DFT results

AM05 gives Ge₈PdPt₃ in Pm3̄m, no. 221 a RI at 193 nm of 1.272 and a k at 193 nm of 2.616. BEEF-vdW predicts that CuOF in C2/m (on the lattice of AgOF) has a magnetization M of 0.33 μB/atom. GGA-PBEsol gives Fe3C in P6322 (-1.5% biaxial strain in the (0001) plane) a mean atomic volume of 9.5 Å3/atom. Experiment gives unstrained Fe3C (Pnma) a volume of 9.70 Å³/atom (320 K, diffraction). optPBE-vdW predicts that AuCo₃Ni₄ in Cm, no. 8 (remark: doubtful: it includes the strain energy of another functional's geometry) has a formation energy from the elements of 0.14 eV per atom. GGA-PBEsol gives La4Ag2MgGa in R-3m a formation energy from the elements of -0.26 eV per atom. GAM gives P₄SeY₅ in R3̄m, no. 166 a calculated Eg of 0.00 eV. PET-OMat-S (machine-learned potential) gives CdO in Fm-3m (-0.8% biaxial strain in the (001) plane) an E_strained − E_unstrained of 0.990 meV atom⁻¹ and an avg. in-plane stress (+ = tension) of -1.433 GPa. GGA-PBEsol predicts that Ni₅Ru₃ in Cmmm, no. 65 has a formation energy from the elements of 0.14 eV per atom. PET-MAD-S 1.6 (machine-learned potential) predicts that Au₄Fr₃Rb in Pmmm, no. 47 has a bulk modulus of 16 GPa. r2SCAN-L gives GePdPt₃Si₃ in R3, no. 146 (in the PdNi₃GeSi₃ lattice) a density of electronic states g(E) within roughly 0.2 eV on either side of the Fermi level of 0.356 states/eV per atom. GGA-PBEsol gives CdO₈P₂Ti in C2/m, no. 12 a calculated Eg of 2.25 eV. r2SCAN+D3(BJ) predicts that C₁₄H₈Te₂ in P2₁/c, no. 14 has a formation energy from the elements of 0.09 eV per atom. PET-OMAD-S (machine-learned potential) predicts that Ge₄In₂La₃ in C2/m, no. 12 has a lowest optical phonon frequency at Γ (imaginary shown as negative) of -28.54 cm^-1. r²SCAN gives AsB₂Sb in Cm, no. 8 a mean atomic volume of 15.9 Å3/atom. HSE06 predicts that AuSb₂Si₄ in C2/m, no. 12 has a mean atomic volume of 21.5 Å3/atom. HSE06 predicts that CaMnCl5 in C2/c (remark: doubtful: it includes the strain energy of another functional's geometry) has a formation energy from the elements of -1.70 eV per atom.